Computed values

## CaTiO₂S in P4/mmm
DFT-PBE results
effective mass of electrons: 0.46 m_e

## WTiRu₂O₈ in P2/m
DFT-PBE results
density of electronic states g(E) within roughly 0.4 eV on either side of the Fermi level: 0.543 states/eV per atom

## LaY₅Ta₂O₁₄ in C2/m
DFT-PBEsol results
hole effective mass m_h* harmonically averaged over directions: 1.954 m_e

## Ta2O5 in Pmm2
DFT-PBE results
remark: doubtful: it includes the strain energy of another functional's geometry
heat of formation: -2.79 eV atom⁻¹
experimental value: Ta2O5 (phase not stated): formation enthalpy = -2091.6 kJ/mol (298 K)

## GeSb2Se2Te2 in R3m
r²SCAN0 results
remark: doubtful
calculated min. direct gap: 0.469 eV

## ordered Cd₀.₆Zn₀.₄Se in R3m, (11-20)-plane biaxial strain: +1%
DFT-PBEsol results
calculated E_g: 0.46 eV
experimental value: Cd0.6Zn0.4Se (alloy, hexagonal wurtzite, P63mc): band gap = 2.2 eV (film, 300 K, optical transmission)

## NaFeO₂ in R-3m, -0.8% uniaxial deformation along [0001]
CHGNet 0.3.0 (machine-learned potential) results
mean atomic volume: 10.9 Å³ per atom
experimental value: unstrained NaFeO2 (Pna21): volume = 13.60 Å³/atom (diffraction)

## α-CsPbI3 in Pm-3m
DFT-PBE results
mean atomic volume: 52.8 Å³ per atom
experimental value: CsPbI3 (Pnma): volume = 47.46 Å³/atom (295 K, diffraction)

## La₄Se₃ in R-3m
DFT-PBE results
calculated E_g: 0.00 eV

## YSc2InN4 in Pmm2
DFT (r2SCAN) results
mean atomic volume: 12.6 Å³ per atom

## TiMoCo₄ in F-43m
LDA (VWN) results
net magnetization: 0.00 μB/atom

## Pt₅NiSi₃ in Amm2, (001)-plane biaxial strain: -3%
DFT-PBEsol results
mean atomic volume: 13.8 Å³ per atom

## PtPdSi₂ in Pmc2₁, (010)-plane biaxial strain: +2.4%
DFT-PBE results
calculated E_g: 0.00 eV

## 4H-SiC in P6₃mc
MACE-MPA-0 (machine-learned potential) results
remark: without LO-TO splitting
ω_max(Γ): 878 cm-1
experimental value: SiC (3C (zinc blende), F-43m): highest zone-centre phonon = 797.5 cm⁻¹ (292 K, FTIR reflectance)

## Sr4MoFe3O12 in P4/mmm, -3% uniaxial strain along [100]
DFT-PBEsol results
net magnetization: 0.49 μB/atom

## LaMnAu₂ in P4/mmm
DFT (LDA) results
net magnetization: 1.02 μB/atom

## Hf₂GeSiO₈ in I-4, (110)-plane biaxial strain: -2.4%
DFT-PBEsol results
calculated E_g: 4.52 eV

## InScF₆ in P-3m1
DFT-PBEsol results
remark: doubtful
hole effective mass m_h* harmonically averaged over directions: 3.616 m_e

## InScO₃ in P6₃/mmc
DFT-PBE results
G_VRH: 58.43 GPa
modulus of elasticity (Hill average): 155.3 GPa
elastic tensor component C11: 246.0 GPa
elastic tensor component C12: 156.9 GPa
elastic tensor component C13: 83.97 GPa

## RuNiGe2 in P4/mmm
DFT-PBEsol results
theoretical density: 9.726 g/cm^3
nearest-neighbor distance averaged over all atoms: 2.551 angstrom
a-axis length: 3.012 angstrom
unit cell dimension c: 5.742 angstrom
mean Ge-site bond distance (CN = 14): 2.738 angstrom

## ordered GeS₀.₅Se₀.₅ in P1
rVV10 results
hole effective mass m_h* harmonically averaged over directions: 0.509 m_e
G_VRH: 16.31 GPa
modulus of elasticity (Hill average): 41.22 GPa
frequency of the highest optical mode at Γ in the computed cell: 280.0 cm-1
energy per atom referenced to the Pm atomic arrangement: 0.010 meV/atom
Voigt-Reuss-Hill Poisson ratio ν_VRH: 0.264

## GeSi3C3Sn in P3m1, -1.2% biaxial strain in the (11-20) plane
DFT-PBE results
strain perpendicular to the (11-20) plane: 0.753 %

## L10 FePd, at 1.5 GPa
DFT-PBEsol results
mean atomic volume: 13.1 Å³ per atom

## TiTa in R-3m
DFT-PBE results
remark: doubtful: it includes the strain energy of another functional's geometry
relative energy E_rel (reference: P-3m1 structure): -12.57 meV/atom